At the rev-vdW-DF2 level, gallium nitride (GaN) [P6$_{3}$/mmc] shows an enthalpy of formation of -0.1 eV/atom. As measured, GaN (P63mc) has a formation enthalpy of -100 kJ/mol.
At the DFT-PBE level, lanthanum tantalate (LaTaO$_{4}$) [P$\bar{4}$m2] shows an enthalpy of formation of -2.9 eV/atom.
At the DFT-PBE level, B1 indium nitride shows an enthalpy of formation of 0.1 eV/atom. When InN (P63mc) is measured, the formation enthalpy is -4.8 kcal/mol (298 K).
At the DFT-r2SCAN level, Ge$_{5}$Sn$_{7}$ [Cm] (remark: doubtful: it includes the strain energy of another functional's geometry) shows an enthalpy of formation of 0.1 eV/atom.
At the DFT-PBEsol level, RuCoIrSi$_{6}$ [P3m1] shows an enthalpy of formation of -0.5 eV/atom.
According to DFT (LDA), In$_{6}$Te$_{7}$ [P2$_{1}$/m] (remark: doubtful: it includes the strain energy of another functional's geometry) has an enthalpy of formation of -0.2 eV/atom.
According to PET-MAD-S 1.6 (machine-learned potential), a free-standing 2D crystal of Zr$_{4}$Se$_{4}$TeS$_{3}$ has an enthalpy of formation of -1.6 eV/atom.
According to WC, RuCo2NiSi8 [R3m] (remark: doubtful: it includes the strain energy of another functional's geometry) has an enthalpy of formation of -0.5 eV/atom.
According to SevenNet-l3i5 (machine-learned potential), TiNb$_{2}$N$_{3}$ [P$\bar{3}$m1] has an enthalpy of formation of -1.2 eV/atom.
According to DFT-PBEsol, ZrSiGe$_{2}$ [Cm] has an enthalpy of formation of -0.2 eV/atom.
According to SevenNet-0 (machine-learned potential), SnSi$_{5}$C$_{4}$Ge$_{2}$ [P3m1] has an enthalpy of formation of 0.3 eV/atom.
At the DFT-PBEsol level, Ge2SSe [R-3m] shows an enthalpy of formation of -0.3 eV/atom.
According to DFT-PBEsol, NiAuSn$_{8}$ [C222] has an enthalpy of formation of -0.2 eV/atom.
According to DFT-PBEsol, Ta$_{4}$NbC$_{5}$ [R$\bar{3}$m] has an enthalpy of formation of -0.7 eV/atom.
At the DFT-PBEsol level, Na$_{2}$AuAgZn$_{2}$ [P$\bar{6}$m2] (remark: doubtful: it includes the strain energy of another functional's geometry) shows an enthalpy of formation of 0.0 eV/atom.
According to PET-OMat-S (machine-learned potential), Al$_{6}$P$_{5}$As [C222] has an enthalpy of formation of -0.6 eV/atom.
At the DFT (LDA) level, In$_{3}$SbSe$_{3}$Te$_{3}$ [Pm] shows an enthalpy of formation of -0.3 eV/atom.
At the SevenNet-0 (machine-learned potential) level, Zn$_{3}$SeTe$_{2}$ [Imm2] shows an enthalpy of formation of -0.6 eV/atom.
According to DFT-PBEsol, Rb$_{4}$Au$_{6}$S$_{5}$ [P31m] has an enthalpy of formation of -0.6 eV/atom.
At the DFT-PBE level, TiHf2NbSi4 [Pmmm] shows an enthalpy of formation of -0.4 eV/atom.
At the DFT-PBE level, Pb$_{5}$Ge$_{2}$Si$_{5}$ [Pmm2] shows an enthalpy of formation of 0.3 eV/atom.
According to DFT-PBE, Hg$_{2}$SbCl [R3m] has an enthalpy of formation of -0.2 eV/atom.
At the DFT-PBE level, MnPtNi$_{6}$ [Fm$\bar{3}$m] (remark: doubtful: it includes the strain energy of another functional's geometry) shows an enthalpy of formation of -0.1 eV/atom.
According to DFT-PBE, VWFe21C6 [F-43m] has an enthalpy of formation of 0.0 eV/atom.